Computed values

- YScIn2N4 [P2/m]: AM05 (remark: doubtful: it includes the strain energy of another functional's geometry) energy relative to the Cmmm ordering -23.28 meV per atom
- Mn3SeO6 [R3], same cell size and shape as Mn3TeO6: DFT-PBE calculated band gap E_g 0.7 eV
- P2O3 [Fd-3m]: r2SCAN+D3(BJ) (remark: doubtful) directional harmonic mean hole mass ⟨1/m_h*⟩⁻¹ 4.369 m0
- Ni2Cu3 [C2/m], -1% [100] uniaxial strain: MACE-MPA-0 (machine-learned potential) volume 11 Å³/atom
- La2Au4AgSn [R-3m]: LAK (remark: doubtful: it includes the strain energy of another functional's geometry) E_f -0.7 eV atom⁻¹
- HfZrW3Ti3Si8 [Pmm2], +2.4% biaxial strain in the (001) plane: DFT-PBE (remark: doubtful) strain energy per atom 14.31 meV per atom
- TlO4Cl [F-43m], +0.75% (110) biaxial strain: DFT-PBE volume 20 Å³/atom [lab value: unstrained TlO4Cl (F-43m): volume = 18.36 Å³/atom (diffraction)]
- BAlPSb [P3m1]: optB86b-vdW volume 20 Å³/atom
- CdMnS2 [Cm]: DFT (LDA) maximum spin magnetic moment on a single atom 4.408 μB
- ScInAl2N4 [P3m1]: PET-OMAD-S (machine-learned potential) volume 13 Å³/atom
- W3MoGeSi7 [Pmm2]: optB88-vdW average DOS within approximately ±0.4 eV of the Fermi level 0.159 states/eV per atom
- La2O3 [P6/mmm]: MACE-MPA-0 (machine-learned potential) volume 23 Å³/atom [lab value: La2O3 (Ia-3): volume = 18.62 Å³/atom (diffraction)]